{"compound": "LiBaAs", "space_group": "P-6m2, #187", "system": "(0001) biaxial strain, ε = +2.4%", "method": "r²SCAN", "volume [Å³/atom]": 28.5}
{"compound": "ordered Si0.625Ge0.375", "space_group": "P-43m, #215", "method": "GGA-PBE", "volume [Å³/atom]": 21.5}
{"compound": "beta-Co", "method": "GGA-PBEsol", "volume [Å³/atom]": 10.5, "measured": "volume 11.13 Å³/atom (diffraction)"}
{"compound": "ordered In0.5Al0.5N", "space_group": "R3m, #160", "method": "revPBE", "volume [Å³/atom]": 13.5}
{"compound": "Sn2GeC", "space_group": "I212121, #24", "method": "PET-OMat-S (machine-learned potential)", "volume [Å³/atom]": 21.9}
{"compound": "TaMoN2", "space_group": "Imm2, #44", "method": "GGA-PBEsol", "volume [Å³/atom]": 10.2}
{"compound": "Cd3BN3", "space_group": "P4/mmm, #123", "method": "r²SCAN", "volume [Å³/atom]": 13.4}
{"compound": "rock-salt GaAs", "space_group": "Fm-3m", "method": "GGA-PBEsol", "volume [Å³/atom]": 18.8, "measured": "GaAs (F-43m): volume 22.59 Å³/atom (diffraction)"}